Computed values

KLiCu2Cl4 (I222, No. 23), neutral chlorine monovacancy (VCl), 32-atom cell
functional: HSE06 hybrid DFT
theoretical widest gap near the Fermi level: 1.634 eV
theoretical gap between filled and empty levels: 1.226 eV
net spin moment of the cell: 1 μB

Sc4InAlN6 (P2/m, No. 10)
functional: HSE06 hybrid DFT
theoretical widest gap near the Fermi level: 1.915 eV
theoretical gap between filled and empty levels: 1.915 eV

strontium stannate (Imma, No. 74), rubidium on the strontium site (RbSr), 1 in 6
functional: SCAN
theoretical widest gap near the Fermi level: 2.289 eV
theoretical gap between filled and empty levels: 0.000 eV
experiment: undoped SrSnO3 (Pnma): band gap 3.88 eV (powder, optical absorption edge)

Ba6Ni5O15 (R32), neutral Ba vacancy (8-fold site), 26-atom cell
functional: CAM-B3LYP
theoretical widest gap near the Fermi level: 4.911 eV
theoretical gap between filled and empty levels: 4.911 eV
net spin moment of the cell: 2 μB
largest spin moment on one atom: 1.220 μB

Fr2PoCl4Br2 (I4/mmm, No. 139), neutral polonium monovacancy (VPo), 36-atom cell
functional: DFT (PBEsol)
remark: doubtful: the cell isn't fully relaxed
theoretical widest gap near the Fermi level: 1.662 eV
theoretical gap between filled and empty levels: 0.000 eV

CsCuSe4 (P2_12_12_1, No. 19), neutral argon in an interstitial position (Ar_{i}), 48-atom cell
functional: HSE06 hybrid DFT
theoretical widest gap near the Fermi level: 1.899 eV
theoretical gap between filled and empty levels: 1.899 eV

BaS (R-3m), neutral S interstitial, under +0.8% of biaxial strain in the (111) plane, 32-atom cell
functional: rMS-RPBEl
theoretical widest gap near the Fermi level: 2.354 eV
theoretical gap between filled and empty levels: 2.354 eV
experiment: undoped BaS (rock salt, Fm-3m): band gap 3.78 eV (indirect)

Ga2AlN3 (Pm, No. 6), indium on the aluminum site (InAl) (site 2 of 2), 1 in 8
functional: HSE12
theoretical widest gap near the Fermi level: 3.868 eV
theoretical gap between filled and empty levels: 3.868 eV
experiment: Ga2AlN3 (alloy, P63mc): band gap 4.09 eV (film, photoluminescence peak)